Q: What does rVV10 give for ZrPtS$_{4}$ in C2/m, #12?
A: The atomic volume is 21.4 Å^3/atom.

Task: estimate the PET-OMAD-S (machine-learned potential) result for NbTi$_{3}$Si$_{4}$ in Pm, #6.
Answer: bulk modulus K 152 GPa

In experiments on InGa3N4 (alloy, P63mc), the band gap is 2.55 eV (film, 105 nm, 295 K, optical transmission).
Task: estimate the HSE06@PBE result for InGa3N4 in Pm (+2% uniaxial strain along [010]).
Answer: theoretical band-gap energy 1.95 eV

Q: What does PBE give for Ni$_{2}$TaSi in P4mm, #99 (remark: without LO-TO splitting)?
A: The ω$_{max}$(Γ) is 330 1/cm.

Task: estimate the PBE result for ordered Hf$_{0.25}$Zr$_{0.5}$Ti$_{0.25}$O$_{2}$ in P$\bar{4}$m2, #115 (under 16 GPa).
Answer: atomic volume 10.3 Å^3/atom

Q: What does PET-OMat-S (machine-learned potential) give for Zr$_{2}$PtNiSi$_{4}$ in Pm, #6 (+2% biaxial strain parallel to (001))?
A: The atomic volume is 15.6 Å^3/atom.

Task: estimate the PBE result for ordered Hf$_{0.75}$Zr$_{0.25}$O$_{2}$ in P$\bar{4}$m2, #115 (remark: without LO-TO splitting).
Answer: ω$_{max}$(Γ) 654 1/cm

Q: What does r2SCAN give for PbGe in P63/mmc?
A: The atomic volume is 26.4 Å^3/atom.

Q: What does PBE give for a nanosheet of TaMoSe$_{4}$ (uniaxial strain of -1.5% in the sheet plane, transverse to the shortest primitive vector)?
A: The transverse in-plane strain ε$_{trans}$ is 0.346 %.

Experimentally, Mg3Bi2 (P-3m1) has a density of 5.945 g/cm³ (298 K) and a = 4.68 Å (α hP5).
Q: What does PBEsol give for trigonal Mg$_{3}$Bi$_{2}$?
A: The crystallographic density D$_{x}$ is 5.920 g cm⁻³, the avg. NN distance r$_{NN}$ is 2.957 Å, the lattice constant a is 4.658 Å, the c-axis length is 7.328 Å and the average of the 7 shortest interatomic distances from the Bi site is 3.019 Å.

Task: estimate the PET-OMAD-S (machine-learned potential) result for Ga5Al3N3As5 in P3m1 (remark: without LO-TO splitting).
Answer: ω$_{max}$(Γ) 703 1/cm

Q: What does r2SCAN give for T2-V$_{5}$B$_{2}$Si (uniaxial strain ∥ [001]: +2%)?
A: The mean density of states in a window of roughly ±0.4 eV centred on E$_{F}$ is 0.432 states/eV per atom, the strain energy per atom is 5.128 meV atom⁻¹ and the longitudinal stress in uniaxial tension (+) or compression (−) is 7.390 GPa.

Task: estimate the MACE-MPA-0 (machine-learned potential) result for HfMoCN in P-6 (at 12 GPa).
Answer: atomic volume 11.4 Å^3/atom

Q: What does PET-OMAD-S (machine-learned potential) give for ZnCo$_{2}$S$_{4}$ in Fd$\bar{3}$m, #227 (+2.4% biaxial strain parallel to (110))?
A: The strain energy per atom is 10.52 meV atom⁻¹ and the average in-plane normal stress (+ tensile, − compressive) is 4.530 GPa.

Q: What does GFN1-xTB (tight binding) give for Si$_{3}$C$_{2}$ in Imm2, #44 (under 15 GPa)?
A: The atomic volume is 11.6 Å^3/atom.

Q: What does GLLB-SC give for CaCd$_{2}$ZnO$_{4}$ in Pm, #6 (+2.4% [010]/[001] shear strain)?
A: The theoretical band-gap energy is 2.25 eV.

Task: estimate the PBE result for VNbO$_{4}$ in Cmmm, #65 (+0.5% biaxial strain parallel to (100)).
Answer: atomic volume 11.2 Å^3/atom

Task: estimate the MACE-MPA-0 (machine-learned potential) result for AgInFe$_{2}$Te$_{4}$ in I$\bar{4}$2m, #121 (remark: without LO-TO splitting).
Answer: ω$_{max}$(Γ) 194 1/cm

Task: estimate the PBEsol result for CsAgMgSe2 in P-4m2.
Answer: enthalpy of formation -0.40 eV atom⁻¹

Q: What does LDA give for LuScO$_{3}$ in I4/mcm, #140?
A: The theoretical minimum direct band gap is 2.624 eV.

Task: estimate the PET-MAD-S 1.6 (machine-learned potential) result for Pb3HfTi2S9 in Cmmm.
Answer: enthalpy of formation -1.08 eV atom⁻¹

Task: estimate the HSE06 result for YInN$_{2}$ in P$\bar{3}$m1, #164 (keeping the YScN$_{2}$ lattice).
Answer: theoretical band-gap energy 1.68 eV

Q: What does PET-OMat-S (machine-learned potential) give for AuHg$_{3}$ in Pm$\bar{3}$n, #223?
A: The lowest optical phonon frequency at Γ (imaginary shown as negative) is -33.08 1/cm.

Q: What does MACE-MPA-0 (machine-learned potential) give for Sc$_{5}$InN$_{6}$ in P$\bar{3}$m1, #164?
A: The bulk modulus K is 184 GPa.

Task: estimate the PBEsol result for TaVSe$_{5}$ in I4mm, #107 (under 3 GPa).
Answer: lattice constant a 6.568 Å, c-axis length 10.94 Å, crystallographic density D$_{x}$ 4.411 g cm⁻³, avg. NN distance r$_{NN}$ 2.288 Å, shortest Ta–neighbor distance in the first coordination shell 2.317 Å and longest Ta bond length in the first coordination shell 2.423 Å

Q: What does PBEsol give for ordered AlP$_{0.5}$As$_{0.5}$ in R3m, #160 (remark: without LO-TO splitting)?
A: The ω$_{max}$(Γ) is 416 1/cm.

Task: estimate the LDA result for NaCuSe in P4/nmm.
Answer: bulk modulus K 52 GPa

Task: estimate the PW91 result for HfZr$_{2}$NbO$_{8}$ in Amm2, #38 (remark: doubtful).
Answer: mean density of states in a window of roughly ±0.4 eV centred on E$_{F}$ 0.298 states/eV per atom

In the lab, ZrSiS (P4/nmm) shows a volume of 16.86 Å³/atom (diffraction).
Task: estimate the PBEsol result for ZrSiS in P4/nmm, #129.
Answer: atomic volume 16.5 Å^3/atom

Q: What does r2SCAN give for ordered PbS$_{0.8}$Se$_{0.2}$ in I4/mmm, #139 (under 1.5 GPa)?
A: The atomic volume is 26.4 Å^3/atom.

Q: What does PBEsol give for FeCoPdAu in Pmmm, #47 (keeping the FeCoPdNi lattice)?
A: The avg. NN distance r$_{NN}$ is 2.531 Å and the average of the 12 shortest interatomic distances from the Au site is 2.560 Å.

Q: What does PBE give for Hf$_{3}$Zr$_{3}$TiN$_{7}$ in I4mm, #107 (-2.4% biaxial strain parallel to (100))?
A: The atomic volume is 11.3 Å^3/atom.